Computed values

spinel CdLu₂Se₄ was studied in HSE06@PBE, where its calculated band gap equals 1.48 eV.
Within PBE0@PBE, ZnCd2F2Br4 (I4/mmm) is found to have a calculated band gap of 3.77 eV.
lithium gallate (P4/mmm) (under uniaxial strain of +1.6% in the [001] direction, other dimensions fixed) was studied in GW (G0W0 from PBEsol), where its calculated band gap equals 3.13 eV. Experimentally, unstrained LiGaO2 (orthorhombic, Pna21) has a band gap of 5.6 eV.
AlIn₂ScN₄ (Pmmm) was studied in DFT-PBE, where its calculated band gap equals 0.82 eV.
scandia (R3̄c) (at the lattice parameters of In₂O₃) was studied in DFT-PBEsol, where its calculated band gap equals 3.87 eV. Experimentally, unstrained Sc2O3 (cubic, Ia-3) has a band gap of 6.0 eV.
In₃PBi₂ (P3m1) was studied in DFT-r2SCAN, where its calculated band gap equals 0.00 eV.
Within DFT (LDA), ZnCdSrAs₂ (P3m1) (remark: doubtful: the gap is so narrow that the bands may be crossed or inverted) is found to have a calculated band gap of 0.07 eV.
Al₂Ta₅C₃ (R3̄m) (ε_biax = +2% in the (0001) plane, all other strains zero) was studied in BLYP, where its calculated band gap equals 0.00 eV.
A sheet of copper iodide was studied in DFT-HSE06, where its calculated band gap equals 3.44 eV.
MoWS₃Se (Cm) (+0.75% equibiaxial strain in (100)) was studied in HSE06@PBE, where its calculated band gap equals 1.25 eV.
orthorhombic perovskite BTO (+1.5% equibiaxial strain in (001)) was studied in DFT-HSE06, where its calculated band gap equals 3.88 eV. When unstrained BaTiO3 (tetragonal, P4mm) is measured, the band gap is 3.3 eV.
zinc-blende CdTe (F-43m) (-2% biaxial strain in the (001) plane) was studied in PW91, where its calculated band gap equals 0.56 eV. Measurements on unstrained CdTe (zincblende, F-43m) find a band gap of 1.43 eV (298 K).
GaIn₃Se₃S (P3m1) (+3% equibiaxial strain in (0001)) was studied in r²SCAN+D4, where its calculated band gap equals 0.32 eV.
GeOSe (P2₁3) was studied in DFT-HSE06, where its calculated band gap equals 0.00 eV.
Within DFT-r2SCAN, Ti₂HfBa₃O₉ (Cmmm) is found to have a calculated band gap of 2.40 eV.
Within PBE0, TiSiO4 (Cmmm) (+0.5% biaxial strain in the (010) plane) is found to have a calculated band gap of 3.42 eV.
AlGaInAs₃ (Cm) was studied in PW91, where its calculated band gap equals 0.52 eV.
Within mBJ, Ru4GeSi3 (R3) (-3% biaxial strain in the (0001) plane) (remark: doubtful: the gap is so narrow that the bands may be crossed or inverted) is found to have a calculated band gap of 0.12 eV.
MoWS₂Se₂ (P3m1) (+2% equibiaxial strain in (0001)) was studied in GFN1-xTB (tight binding), where its calculated band gap equals 0.66 eV. In experiments on MoWS2Se2 (alloy, P63/mmc), the optical gap is 1.74 eV (nanostructure, UV-Vis absorbance).
Within WC, TiZr₂HfSi₄ (Pmm2) is found to have a calculated band gap of 0.00 eV.
SnSiO₄ (Pmmm) was studied in PBE+D3(BJ), where its calculated band gap equals 1.25 eV.
Within TPSS, NiCoNb₂Si₂ (R3̄m) is found to have a calculated band gap of 0.00 eV.
LiBSe2 (P3m1) (-1.5% biaxial strain in the (0001) plane) was studied in r²SCAN0 (remark: doubtful: the step to a band edge, which was taken from another method's bands, may not hold here), where its calculated band gap equals 1.61 eV.
Within GLLB-SC, Si₂GeN₄ (P2₁/m) is found to have a calculated band gap of 5.96 eV.
spinel germanium nitride was studied in rev-vdW-DF2, where its calculated band gap equals 2.29 eV.
Within PW91, MgO (Fm-3m) (+1.2% biaxial strain in the (111) plane) is found to have a calculated band gap of 4.27 eV. Experiment gives unstrained MgO (magnesia, Fm-3m) a band gap of 7.8 eV.
In₅AsSb₄ (R3m) was studied in WC, where its calculated band gap equals 0.00 eV.
Within PBE0, AlInAsP (Pmm2) is found to have a calculated band gap of 2.48 eV.
ZrZnLa₂O₆ (Fm3̄m) was studied in DFT-PBEsol, where its calculated band gap equals 1.73 eV.
Within LAK, In₄P₂AsSb (R3m) (ε_biax = +1.6% in the (0001) plane, all other strains zero) is found to have a calculated band gap of 0.00 eV.
Within DFT-PBE, WTiTe₈ (P422) is found to have a calculated band gap of 0.00 eV.
A sheet of Re₂WS₃Se₃ (in-plane strain: -1%, biaxial) was studied in HSE06@PBE, where its calculated band gap equals 0.73 eV.